Calculated properties

compound, symmetry, case, observed, functional, remark, result
In3O6Sb, P2_1/m, -, -, DFT (r2SCAN), -, mean radius of the first coordination shell around the oxygen site 2.238 Å
BaMnO4Pb, I4mm, -, -, hybrid DFT (HSE06), -, calculated band-gap energy 1.1 eV
C4MoSiTi2, C2/m, -, -, DFT (PBEsol), without LO-TO splitting, highest optical phonon frequency at Γ 760 cm-1
Mn8O, Fm-3m, -, -, PBEsol+DMFT, -, max. long-lived d moment (PM state) 1.372 μ_B; max. d-shell μ_inst 2.500 μ_B; effective mass enhancement 2.137
scandium dodecaboride (ScB12), Fm-3m, pressurized to 4.5 GPa, ScB12 (Fm-3m) at ambient pressure: volume = 7.80 Å³/atom (diffraction), MACE-MPA-0 (machine-learned potential), -, atomic volume 8 A^3/atom
LaRbS2, R-3m, -, -, MS2, -, directionally averaged hole effective mass (harmonic mean) 0.822 m_0
AsAuC2Mn4, P-6m2, -, -, hybrid DFT (HSE06), doubtful, lowest Γ-point phonon frequency excluding acoustic modes (imaginary reported as negative) 63.53 cm-1
ordered CdS0.6Te0.4, Imm2, biaxially strained by +1.5% in the (010) plane, -, DFT (PBEsol), doubtful: the gap is so narrow that the bands may be inverted, directionally averaged hole effective mass (harmonic mean) 0.412 m_0
Co6NiTi5, Immm, pressurized to 1.5 GPa, -, DFT (r2SCAN), -, atomic volume 12 A^3/atom
Ga2PdSc2, Amm2, lattice parameters set to Sc2NiGa2 values, -, DFT (r2SCAN), -, density of states N(E) averaged over approximately EF ± 0.2 eV 0.600 states/eV per atom
Al2Ga2O8Sn, C2/m, -, -, DFT (PBEsol), -, formation enthalpy -2.3 eV/atom
HfMoS6V, P312, -, -, r²SCAN+D3(BJ), -, magnetic moment 0.3 μB/atom
AgAuBa4O6, Cmcm, pressurized to 5 GPa, -, DFT (r2SCAN), -, largest O–ligand distance in the first coordination shell 2.108 Å; volumetric change -5.606 %
HgSSeZn, P3m1, biaxially strained by -1.5% in the (10-10) plane, -, rVV10+U, -, atomic volume 25 A^3/atom
ordered Rb0.5K0.5P3, P4/nbm, -, -, PET-MAD-S 1.6 (machine-learned potential), -, atomic volume 33 A^3/atom
ordered ZnS0.25Te0.75, R3m, -, -, DFT (PBEsol), -, calculated band-gap energy 0.4 eV